First-principles data

| Formula | Symmetry | System | measured | Functional | Remark | Result |
|---|---|---|---|---|---|---|
| γ-NOTa(110) | - | 7.4 Å film | - | DFT-PBEsol | - | electron affinity 4.11 eV |
| Ag2AlGaSe4 | I-4, No. 82 | - | - | DFT-PBEsol | - | unit-cell parameter a 5.918 Å; length of lattice vector c 11.09 Å |
| Co2Fe3Ni(110) | P4/mmm, No. 123 | 8.0 Å film | - | MACE-MPA-0 (machine-learned potential) | - | surface energy γ 2.26 J m-2 |
| AlInNSb | R3m, No. 160 | - | - | DFT (LDA) | doubtful | N(E) within ~0.4 eV of E_F 0.257 states/eV per atom |
| LiIrGa2 | Fm-3m | (110) surface, 6.4 Å film | - | DFT (r2SCAN) | - | mean nearest-neighbor separation 2.569 Å; z_max − z_min of the slab's atomic positions 4.860 Å; shortest interatomic contact 2.515 Å |
| Cd6SbSn | P4/mmm, No. 123 | Pb replacing Sn, 1 in 4 | - | DFT-PBEsol | - | substitution energy E_sub 0.09 eV |
| CdZnS2 | P3m1 | (11-20) surface, 3.9 Å film | - | HSE03 | - | electron affinity 3.23 eV |
| Al2GaIn5P8 | Fmm2, No. 42 | - | - | revPBE+D3(BJ) | doubtful: it includes the strain energy of another functional's geometry | formation energy from the elements -0.25 eV per atom |
| orthorhombic BaF2 | Pnma | (001) surface, 4.0 Å film | bulk BaF2 (fluorite, Fm-3m): band gap = 10.59 eV (low temperature) | HSE03 | - | calculated VBM–CBM gap 7.79 eV |
| AlGaIn2N4 | Pm, No. 6 | - | - | DFT-PBE | - | conduction-band effective mass 0.11 m_0 |
| HLiO | - | neutral vacant H site in a sheet, 24-atom cell | - | revPBE | - | net spin magnetisation per cell 1 μ_B; largest local spin magnetic moment μ_spin 0.734 μ_B |
| β′-MoO3 | P21/c | - | MoO3 (orthorhombic alpha-MoO3, Pnma): band gap = 3.2 eV | AM05 | - | calculated widest DOS gap near the Fermi level E_F 1.332 eV; calculated HOMO-LUMO energy gap ΔE_HL 1.332 eV |
| zinc blende InN(110) | - | 10.7 Å film | - | WC | doubtful: it includes the strain energy of another functional's geometry | surface energy γ 1.40 J m-2 |
| NW | - | (11-20) surface slab, about 7 Å thick, with Cr for the outermost W | - | revPBE | - | N(E) within ~0.2 eV of E_F 0.368 states/eV per atom; spin polarisation near the Fermi level 59.87 %; largest local spin magnetic moment μ_spin 2.273 μ_B |
| L10 NiFe | P4/mmm | neutral Ni vacancy, 32-atom cell | - | r²SCAN+rVV10 | - | N(E) within ~0.4 eV of E_F 0.599 states/eV per atom; spin polarisation near the Fermi level -57.52 %; net spin magnetisation per cell 55.63 μ_B; largest local spin magnetic moment μ_spin 2.938 μ_B |
| Fe | - | (110) surface slab, about 10 Å thick, with Co for the outermost Fe | - | DFT-PBE | - | N(E) within ~0.2 eV of E_F 0.922 states/eV per atom; spin polarisation near the Fermi level -42.71 %; largest local spin magnetic moment μ_spin 2.565 μ_B |
| BiSbSeTe2 | R3m, No. 160 | - | - | PET-MAD-S 1.6+D3(BJ) (machine-learned potential) | - | elastic tensor component C44 20.23 GPa; ν_VRH 0.273 |
| S16Si4SnTi3 | I-4m2, No. 119 | - | - | DFT (LDA) | - | formation energy from the elements -0.82 eV per atom |
| S2Se2TiZr | P3m1, No. 156 | neutral vacant S site (next to 3 Zr), under -3% of biaxial strain in the (0001) plane, 24-atom cell, from the pure elements | - | PBE+D3(BJ) | - | defect formation energy 3.45 eV |
| AlNbO4 | Cmc21 | - | - | HSE06@PBE | - | calculated VBM–CBM gap 5.03 eV |
| HfO4Zr(010) | Pc, No. 7 | 5.0 Å film | - | HSE06@PBE | - | electron affinity 3.21 eV |
| C2NbTa | P-6m2, No. 187 | - | - | DFT (LDA) | - | calculated VBM–CBM gap 0.00 eV |
| AsSSe2Tl3 | Cm, No. 8 | - | - | HSE03 | - | calculated widest DOS gap near the Fermi level E_F 1.110 eV; calculated HOMO-LUMO energy gap ΔE_HL 1.110 eV |
| C5Ta2Ti2V | R-3m, No. 166 | Pb replacing Ta, 25% Pb | - | DFT-PBEsol | - | N(E) within ~0.4 eV of E_F 0.311 states/eV per atom |
| CaPd2As2 | I4/mmm | (100) surface, 4.3 Å film | - | DFT (LDA) | doubtful: it includes the strain energy of another functional's geometry | surface energy γ 0.91 J m-2 |
| AlO4P(100) | I-4, No. 82 | 10.1 Å film | bulk AlO4P (phase not stated): optical gap = 8.1 eV | HSE06@PBE | - | calculated VBM–CBM gap 5.76 eV |
| CsKO3Pb | P21/m, No. 11 | - | - | SevenNet-0 (machine-learned potential) | - | formation energy from the elements -1.28 eV per atom |
| Mo3S6TaTe2 | P-6m2, No. 187 | neutral vacant S site (site 2 of 3), 36-atom cell | - | PBE+D3(BJ) | - | average outward relaxation of the first-neighbor shell around the defect 0.188 Å; maximum atomic displacement in the host lattice 0.449 Å |
| Hf3S5Se | R3 | - | - | PET-OMat-S+D3(BJ) (machine-learned potential) | - | frequency of the lowest Γ-point optical mode (negative values denote imaginary frequencies) 53.05 cm-1 |
| BiCaFS2 | P4/nmm, No. 129 | 2D sheet, 1 layer | - | HSE03 | - | electron affinity 4.07 eV |
| S3Sb4Se3 | Pmn21, No. 31 | 2D sheet, 1 layer | - | DFT (LDA) | doubtful | electron affinity 4.66 eV |
| Ge2Si8W5 | C2/m, No. 12 | - | - | optB88-vdW | doubtful: it includes the strain energy of another functional's geometry | formation energy from the elements -0.11 eV per atom |